At the LAK level, PbMg2 [P-3m1] shows a volume of 26.5 Å³ per atom. In the lab, PbMg2 (Fm-3m) shows a volume of 26.62 Å³/atom (diffraction).
At the SCAN level, InAl5N6 [P3m1] shows a volume of 11.2 Å³ per atom.
At the r2SCAN+D3(BJ) level, AlBiSb2Te6 [R3m] (biaxially strained by +1.6% in the (0001) plane) shows a volume of 32.3 Å³ per atom.
According to PET-MAD-S 1.6 (machine-learned potential), HfSi2N4 [R3m] has a volume of 10.1 Å³ per atom.
At the MACE-MPA-0 (machine-learned potential) level, AlSc2Y3N6 [P3m1] (biaxially strained by -1% in the (0001) plane) shows a volume of 12.4 Å³ per atom.
According to MACE-MPA-0 (machine-learned potential), AuLi2P [P6_3/mmc] has a volume of 15.6 Å³ per atom.
According to GGA-PBE, Ti3FeAl2B [Fd-3m] has a volume of 14.0 Å³ per atom.
At the GGA-PBEsol level, cubic perovskite NbSrO3 [Pm-3m] shows a volume of 12.9 Å³ per atom. Experimentally, NbSrO3 (Pnma) has a volume of 13.07 Å³/atom (diffraction).